DFT results

Compound  Symmetry  Case  Theory  Remark  Volume per atom [Å3/atom]  experiment
MnFe14Al  #65  +1.5% [001] uniaxial strain  DFT-PBEsol  -  11.0  -
InGaB2As4  #8  -  DFT-r2SCAN  -  19.0  -
ScTi3N4  #194  -  MACE-MPA-0 (machine-learned potential)  -  9.9  -
AuSnSb  #216  -  sX-LDA  -  25.4  -
NbAuGa  #194  -  PET-MAD-S 1.6 (machine-learned potential)  -  16.7  -
α-PbO2-type stannic oxide  #60  +1.2% [001] uniaxial strain  SevenNet-l3i5 (machine-learned potential)  -  12.4  unstrained SnO2 (P42/mnm): volume = 11.92 Å³/atom (diffraction)
TiNb5Ge3  #146  -  PET-OMat-S (machine-learned potential)  -  18.3  -
Lu6PdIn2  #189  -  DFT-r2SCAN  -  26.0  -
Ca6SnSiNF  #216  -  DFT (LDA)  -  21.0  -
Li2CsAsI6  #148  -  MACE-MPA-0 (machine-learned potential)  -  44.2  -
Ag6GeSO8  #141  -  DFT-PBEsol  -  13.5  volume = 14.42 Å³/atom (diffraction)
β′-TaRu  -  (100) plane strained biaxially by -0.5%  TPSS  -  15.7  unstrained TaRu (P4/mmm): volume = 15.79 Å³/atom (diffraction)
Pb4SnS3Se2  #139  -  r2SCAN+SOC  -  27.1  -
TiRuSi  #62  +1% [010] uniaxial strain  HSE12s  -  14.2  unstrained TiRuSi (Ima2): volume = 14.16 Å³/atom (diffraction)
Hf4Ni3  #191  -  BEEF-vdW  -  16.7  -
CeFeGe2  #63  -  PET-OMat-S (machine-learned potential)  -  18.5  -
Sn6Si3C  #119  -  DFT-r2SCAN  -  26.1  -
pyrochlore Lu2V2O7  -  P = 4 GPa  CHGNet 0.3.0 (machine-learned potential)  -  11.1  -
Ti2TaCu3  Cmmm  -  DFT-PBEsol  -  13.9  -
Sn2SiGe3Se12  #1  -  MACE-MPA-0 (machine-learned potential)  -  29.6  -
In2SnAs  P63/mmc  -  DFT-PBEsol  -  25.2  -
CdPb4Se5  I4/mmm  -  DFT-r2SCAN  -  28.4  -
YScN2  C2/m  -1.5% uniaxial strain along [010]  DFT-PBEsol  -  12.7  -
Nb3Ru4In  #166  -  DFT-PBEsol  -  15.6  -
beta-silver orthovanadate  -  -  DFT-HSE06  -  15.6  Ag3VO4 (C2/c): volume = 14.58 Å³/atom (100 K, diffraction)
FeNi9Pd2  #123  -  DFT-PBEsol  -  11.2  -
C8H26Al2N4  #2  P = 6 GPa  SevenNet-0+D3(BJ) (machine-learned potential)  -  6.5  -
Mg2Sc2Pt3  #166  -  DFT-r2SCAN  -  18.5  -
Ag15P4S16Cl3  #220  -  r2SCAN+D3(BJ)  -  21.4  volume = 21.49 Å³/atom (diffraction)
Mg2Hg2S3Te  #160  -  DFT-r2SCAN  -  26.9  -
Mn2Fe3Pd3  #166  -  DFT-r2SCAN  not the ground state  14.0  -
Mg2SnS4  #121  (100) plane strained biaxially by +2.4%  DFT-PBEsol  -  25.3  -